| crystal | symmetry | system | method | result | lab value |
|---|---|---|---|---|---|
| orthorhombic Au4La3RhZn | Amm2 | without spin polarization | r²SCAN | density 10.63 g/cm³; cohesive energy 4.41 eV/atom; states at Fermi level 0.62 per eV per atom | - |
| monoclinic Co3NiO8Pb | C2/m | - | the filling of voids (a learned potential's choice of filling) | Li atoms taken up per formula unit 1 | - |
| IrS2 | C2/m | - | r²SCAN | formation energy -0.47 eV per atom | IrS2 (Pnma): formation enthalpy -138 kJ/mol |
| Gd6PdZn3 | Immm | - | a learned potential, which relaxed it where DFT didn't | volume, as a learned potential alone relaxes it 25.04 Å³ per atom; formation energy, as a learned potential alone relaxes it -0.338 eV per atom; energy above rivals, as a learned potential alone relaxes it 45 meV per atom | - |
| BaZn4Ge4 | I4/m | - | r²SCAN | volume 21.2 Å³ per atom | - |
| W2Ir3B5 | Imm2 | - | r²SCAN | bulk modulus 324 GPa | - |
| orthorhombic B6LaNi2 | Immm | - | r²SCAN | volume 9.4 Å³ per atom | - |
| TiRuP | P-62m | - | r2SCAN+rVV10 | density 7.34 g/cm³; energy above competing phases 12 meV/atom; cohesive energy 6.16 eV/atom; states at Fermi level 0.90 per eV per atom | - |
| Hf7B4N5 | R-3m | - | GGA-PBE | magnetic moment 0.00 μB per atom | - |
| monoclinic TaCl4 (tantalum tetrachloride) | C2/m | - | GW (G0W0 from HSE06) | calculated band gap 3.26 eV | - |
| Ta2B | I4/mcm | - | r²SCAN | volume 13.6 Å³ per atom | volume 13.56 Å³/atom (diffraction) |
| LiMn2O4 | P2/m | - | r2SCAN+U | density 3.96 g/cm³ | LiMn2O4 (spinel, Fd-3m): density 4.2 g/cm³ |
| tetragonal Cs5GdS4 | P4_2/nmc | - | GGA-PBE | calculated band gap 2.23 eV | - |
| ilmenite-type lithium metaarsenate | - | - | r²SCAN | shear modulus 53 GPa; Young's modulus 137 GPa | - |
| trigonal CIr3Li4Sn | P3 | - | r²SCAN | volume 14.1 Å³ per atom | - |
| monoclinic FeO4Pt | P2_1/m | - | r²SCAN | magnetic moment 0.00 μB per atom | - |
| Co3InGe2 | P6/mmm | - | r²SCAN | formation energy -0.05 eV per atom | - |
| cubic Cs2GaH6Na | Fm-3m | - | HSE | calculated band gap 2.06 eV | - |
| Cs2Te3 | Cmc21 | - | HSE | calculated band gap 1.21 eV | - |
| orthorhombic LaOSbSe2 | Pmn2_1 | - | r²SCAN | magnetic moment 0.00 μB per atom | - |
| β-Cr2N | P-31m | - | GGA-PBE | shear modulus 127.9 GPa; Young's modulus 317 GPa | Young's modulus 313.8 GPa (hexagonal) |
| orthorhombic FePV | Pnma | - | r²SCAN | calculated band gap 0.00 eV | - |
| monoclinic Ca2LuO5Tl | C2/m | - | r²SCAN | formation energy -2.70 eV per atom | - |
| hexagonal BO3PSr3 | P6_3/mmc | - | HSE | calculated least direct gap 3.16 eV | - |
| tetragonal Ge2La2Sn | P4/mbm | - | r²SCAN | density 6.76 g/cm³; energy above competing phases -9 meV/atom; cohesive energy 4.65 eV/atom; states at Fermi level 0.43 per eV per atom | - |
| triclinic F4LiO3PV | P1 | - | r2SCAN+U | density 2.58 g/cm³; energy above competing phases 48 meV/atom | - |
| trigonal BaCd2P2 | P-3m1 | - | r²SCAN | volume 25.7 Å³ per atom | - |
| tetragonal Ga2InTh2 | P4/mbm | - | r²SCAN | formation energy -0.61 eV per atom | - |
| Ce3In | Pm-3m | - | GGA-PBE | formation energy -0.20 eV per atom | - |
| irarsite (IrAsS) | P213 | - | r²SCAN | formation energy -0.70 eV per atom | - |
| orthorhombic WSeS (tungsten sulfoselenide) | Pnma | - | r2SCAN+rVV10 | formation energy -0.76 eV per atom | - |
| rhombohedral ordered Sr0.5Ca0.5CO3 | R-3 | - | r²SCAN | volume 13.3 Å³ per atom | Sr0.5Ca0.5CO3 (Pmc21): volume 12.24 Å³/atom (diffraction) |